Computed values

| Compound | Symmetry | Case | Theory | Remark | Result | experiment |
|---|---|---|---|---|---|---|
| HfPd6Zn | No. 123 | +1.5% biaxial strain in the (001) plane | DFT-PBEsol | - | calculated energy gap 0.00 eV | - |
| FePdAl2 | P4/mmm | - | DFT-PBEsol | - | frequency of the lowest Γ-point optical mode (negative values denote imaginary frequencies) 147.3 1/cm | - |
| AgPbCl3 | No. 6 | - | DFT-PBEsol | - | Debye temperature (elastic) 99.30 K | - |
| FeRuAl4 | No. 65 | - | PET-OMAD-S (machine-learned potential) | - | modulus of rigidity (Hill average) 97.28 GPa; polycrystalline Young's modulus (Hill) 241.9 GPa; frequency of the highest optical mode at Γ in the computed cell 437.4 1/cm; mixing enthalpy with respect to I4/mmm RuAl2 and I4/mmm FeAl2 16.85 meV atom⁻¹; ν_VRH 0.243; aggregate compressional wave velocity VP 7.157 km s⁻¹ | - |
| Zr2TaB6 | P6/mmm | - | DFT-PBEsol | - | frequency of the lowest Γ-point optical mode (negative values denote imaginary frequencies) 195.2 1/cm; phonon resistivity ρph perpendicular to c at room temperature 5.582 μΩ cm; phonon contribution to the c-axis resistivity at room temperature 6.042 μΩ cm; electron-phonon interaction constant lambda 0.304; electron mean free path at room temperature 18.75 nm | - |
| B3PAsSb | No. 156 | - | DFT-PBEsol | - | aggregate shear-wave velocity VS 4.786 km s⁻¹; Debye temperature (elastic) 645.5 K | - |
| LaAgCdSb2 | No. 156 | at 3 GPa | DFT-PBEsol | without LO-TO splitting | ω_max(Γ) 161 1/cm | - |
| ordered Mg0.5Hg0.5Se | No. 160 | - | DFT (r2SCAN) | - | mean atomic volume 27.9 Å3/atom | - |
| dicadmium stannate | No. 55 | +0.75% uniaxial strain along [001] | DFT (r2SCAN) | without LO-TO splitting | ω_max(Γ) 609 1/cm | - |
| ordered NaKS0.5Se0.5 | No. 99 | - | DFT-PBEsol | doubtful; without LO-TO splitting | ω_max(Γ) 236 1/cm | - |
| ZrAuAg4 | No. 191 | on the lattice of ZrAuZn4 | DFT-PBEsol | - | DOS near EF (about ±0.2 eV) 0.497 states/eV per atom | - |
| HfIr2Si2 | No. 139 | - | hybrid DFT (HSE06) | - | frequency of the lowest Γ-point optical mode (negative values denote imaginary frequencies) 80.38 1/cm | - |
| Sc2TiAuC | No. 123 | at 4 GPa | DFT-PBEsol | - | frequency of the lowest Γ-point optical mode (negative values denote imaginary frequencies) 94.77 1/cm | - |
| Pd3Ag | Pm-3m | -2.25% biaxial strain in the (001) plane | MACE-MPA-0 (machine-learned potential) | - | E_strain 6.657 meV atom⁻¹; avg. in-plane stress (+ = tension) -3.191 GPa | - |
| Sr6Ag3AlSn2 | No. 5 | +1% uniaxial strain along [001] | DFT-PBEsol | - | a 10.62 Å; cell parameter along the b axis 12.01 Å; c 6.566 Å; mass density 4.815 g/cm3; mean nearest-neighbour (NN) spacing 3.041 Å; shortest bond length from Ag to its first coordination sphere 2.700 Å | - |
| LiVOsPb | No. 216 | - | DFT-PBEsol | - | calculated energy gap 0.16 eV | - |
| ordered Mg0.5Zn0.5O | No. 115 | +2% biaxial strain in the (001) plane | DFT-PBEsol | - | calculated energy gap 1.65 eV | Mg0.5Zn0.5O (alloy): band gap = 4.5 eV (film) |
| ScAgGa | No. 44 | - | DFT (r2SCAN) | - | mean atomic volume 18.5 Å3/atom | - |
| ordered In0.25Ga0.25Al0.5P0.5Sb0.5 | No. 3 | +2.4% biaxial strain in the (001) plane | hybrid DFT (HSE06) | - | frequency of the lowest Γ-point optical mode (negative values denote imaginary frequencies) 63.96 1/cm | - |
| sodium metaborate | No. 122 | - | DFT-PBEsol | - | modulus of rigidity (Hill average) 93.56 GPa; polycrystalline Young's modulus (Hill) 233.0 GPa; elastic constant C11 325.4 GPa; elastic constant C12 69.78 GPa; elastic constant C13 106.5 GPa | - |
| ScTa2Zn6 | No. 191 | - | AM05 | - | DOS near EF (about ±0.2 eV) 0.592 states/eV per atom | - |
| SrMg2Cu | No. 160 | - | hybrid DFT (HSE06) | doubtful: it includes the strain energy of another functional's geometry | ΔHf -0.01 eV atom⁻¹ | - |
| B3 calcium monotelluride | - | - | DFT-PBEsol | - | mean atomic volume 43.2 Å3/atom | CaTe (Fm-3m): volume = 31.93 Å³/atom (diffraction) |
| Na2PtI6 | R-3 | +1.5% uniaxial strain along [11-20] | rVV10 | - | calculated min. direct gap 1.090 eV | - |